Simulation summary

* AgRu2Ge (space group P1): r2SCAN volume per atom 15.0 Å^3/atom
* AgLuCaTe3 (space group Pnma): r2SCAN+rVV10 volume per atom 28.6 Å^3/atom
* BaYO4B (space group Pnma): r2SCAN volume per atom 14.9 Å^3/atom
* SnOHBr (space group P2_1/m): r2SCAN+rVV10 volume per atom 19.9 Å^3/atom
* RuS2 (space group Pnnm): r2SCAN volume per atom 15.4 Å^3/atom; vs measured: RuS2 (Pa-3): volume 14.72 Å³/atom (diffraction)
* HfCrSn2 (space group Cmcm): r2SCAN volume per atom 21.4 Å^3/atom
* GaC3N5 (space group Pm): r2SCAN+rVV10 volume per atom 13.8 Å^3/atom
* Bi2IrVTe6 (space group R3): r2SCAN+rVV10 volume per atom 30.4 Å^3/atom
* HfGeAs2 (space group P2_1/m): r2SCAN+rVV10 volume per atom 19.5 Å^3/atom
* PtAg4Se3 (space group P-1): r2SCAN+rVV10 volume per atom 20.5 Å^3/atom
* InPd3Si4 (space group C2/m): r2SCAN volume per atom 17.0 Å^3/atom
* MoCoSrN3 (space group P2_1/c): r2SCAN+rVV10 volume per atom 14.3 Å^3/atom
* TaY2Te5 (space group P-1): r2SCAN+rVV10 volume per atom 32.2 Å^3/atom
* IrFeV2 (space group Immm): r2SCAN volume per atom 13.0 Å^3/atom
* Ni2ScLi3 (space group P-1): r2SCAN volume per atom 16.9 Å^3/atom
* YMg3N3 (space group Pnma): r2SCAN volume per atom 13.4 Å^3/atom
* WY2BaTe6 (space group P2_1/m): r2SCAN volume per atom 35.4 Å^3/atom
* MoGeBi (space group P4/nmm): r2SCAN+rVV10 volume per atom 20.8 Å^3/atom
* ReInS3 (space group P-1): r2SCAN+rVV10 volume per atom 21.9 Å^3/atom
* CaBi2ZrS6 (space group C2/c): r2SCAN volume per atom 27.4 Å^3/atom
* Pd3Cu2Te4 (space group P-3m1): r2SCAN+rVV10 volume per atom 20.3 Å^3/atom
* VThC2 (space group P6_3/mmc): r2SCAN volume per atom 13.0 Å^3/atom
* AlZn3As3 (space group C2/m): r2SCAN+rVV10 volume per atom 20.9 Å^3/atom
* RbBaLuSeO6 (space group F-43m): r2SCAN volume per atom 13.2 Å^3/atom